Computed values

Task: estimate the DFT-PBE result for LaY4N5 [R-3m] (+1% biaxial strain in the (0001) plane).
Answer: a-axis length 3.555 angstrom, cell length c 43.11 angstrom, crystal density 5.960 g cm⁻³, mean nearest-neighbour (NN) spacing 2.495 angstrom, d_min(La–first shell) 2.594 angstrom and longest La bond length in the first coordination shell 2.594 angstrom

Q: What does DFT-PBEsol give for α-Sn [Fd-3m, #227] (+3% uniaxial strain along [111])?
A: The a-axis length is 6.559 angstrom, the crystal density is 5.593 g cm⁻³, the mean nearest-neighbour (NN) spacing is 2.834 angstrom, the d_min(Sn–first shell) is 2.834 angstrom, the longest Sn bond length in the first coordination shell is 2.861 angstrom and the mean transverse strain ε_trans is -0.683 %.
Measurements on unstrained Sn (diamond structure, Fd-3m) find a = 6.489 Å. Measurements on unstrained Sn (diamond, Fd-3m) find a density of 5.765 g/cm³ (293 K).

Q: What does DFT-PBEsol give for GaAlSb2 [P3m1]?
A: The a-axis length is 4.328 angstrom, the cell length c is 21.40 angstrom, the crystal density is 4.882 g cm⁻³, the mean nearest-neighbour (NN) spacing is 2.655 angstrom, the d_min(Al–first shell) is 2.657 angstrom and the longest Al bond length in the first coordination shell is 2.681 angstrom.

Task: estimate the PBE+D3(BJ) result for Bi2Sb2Se3Te3 [R3m, #160] (-1% uniaxial strain along [1-100]).
Answer: a-axis length 4.177 angstrom, cell length c 58.52 angstrom, crystal density 7.172 g cm⁻³, mean nearest-neighbour (NN) spacing 2.975 angstrom, d_min(Sb–first shell) 2.973 angstrom and longest Sb bond length in the first coordination shell 3.015 angstrom

Q: What does DFT-PBEsol give for FeTeSe [Pmn21, #31] (+1.5% uniaxial strain along [010])?
A: The a-axis length is 3.683 angstrom, the unit-cell parameter b is 5.018 angstrom, the cell length c is 5.927 angstrom, the crystal density is 7.955 g cm⁻³, the mean nearest-neighbour (NN) spacing is 2.415 angstrom and the d_min(Fe–first shell) is 2.383 angstrom.

Task: estimate the DFT-PBEsol result for VTiCN [R3m, #160].
Answer: a-axis length 2.945 angstrom, cell length c 14.50 angstrom, crystal density 5.709 g cm⁻³, mean nearest-neighbour (NN) spacing 2.071 angstrom, d_min(Ti–first shell) 2.097 angstrom and longest Ti bond length in the first coordination shell 2.110 angstrom

Q: What does DFT-PBEsol give for B2 TiNi [Pm-3m, #221] (at 9 GPa)?
A: The a-axis length is 2.925 angstrom, the crystal density is 7.071 g cm⁻³, the mean nearest-neighbour (NN) spacing is 2.533 angstrom and the minimum nearest-neighbour distance for Ni is 2.533 angstrom.
When TiNi (austenite, Pm-3m) at ambient pressure is measured, the density is 6.45 g/cm³. When TiNi (A2, Pm-3m) at ambient pressure is measured, a = 3.01 Å (probably ordered as B2 type).

Task: estimate the DFT-PBE result for HgPtO3 [Cmcm, #63] (at 4 GPa).
Answer: a-axis length 3.128 angstrom, unit-cell parameter b 10.53 angstrom, cell length c 7.406 angstrom, crystal density 12.09 g cm⁻³, mean nearest-neighbour (NN) spacing 2.095 angstrom and average distance from the Hg site to its 2 nearest neighbors 2.384 angstrom

Q: What does rev-vdW-DF2 give for PtPdSe4 [P21/c, #14]?
A: The a-axis length is 7.809 angstrom, the unit-cell parameter b is 5.784 angstrom, the cell length c is 5.921 angstrom, the crystal density is 7.668 g cm⁻³, the mean nearest-neighbour (NN) spacing is 2.448 angstrom and the ∠(a, c) of the conventional cell is 91.11 degrees.

Task: estimate the DFT-PBEsol result for ScAlO3 perovskite [Pnma] (+1.5% biaxial strain in the (010) plane).
Answer: a-axis length 5.304 angstrom, unit-cell parameter b 7.113 angstrom, cell length c 4.999 angstrom, crystal density 4.224 g cm⁻³, mean nearest-neighbour (NN) spacing 1.936 angstrom and d_min(O–first shell) 1.895 angstrom
Experimentally, ScAlO3 (Pnma) has a = 5.232, b = 7.205, c = 4.937 Å (283 K, diffraction, on the paper's own axes). Experimentally, unstrained ScAlO3 (perovskite, Pnma) has a density of 4.28 g/cm³.

Q: What does DFT-PBEsol give for HgCdS2 [P63mc, #186]?
A: The a-axis length is 4.148 angstrom, the cell length c is 13.51 angstrom, the crystal density is 6.221 g cm⁻³, the mean nearest-neighbour (NN) spacing is 2.534 angstrom, the d_min(S–first shell) is 2.529 angstrom and the longest S bond length in the first coordination shell is 2.549 angstrom.

Q: What does DFT-PBE give for Cs2MnS2 [Ibam, #72]?
A: The a-axis length is 7.450 angstrom, the unit-cell parameter b is 13.99 angstrom, the cell length c is 6.526 angstrom, the crystal density is 3.759 g cm⁻³, the mean nearest-neighbour (NN) spacing is 2.896 angstrom and the d_min(S–first shell) is 2.453 angstrom.
As measured, it has a = 7.589, b = 13.781, c = 6.414 Å (diffraction, on the paper's own axes).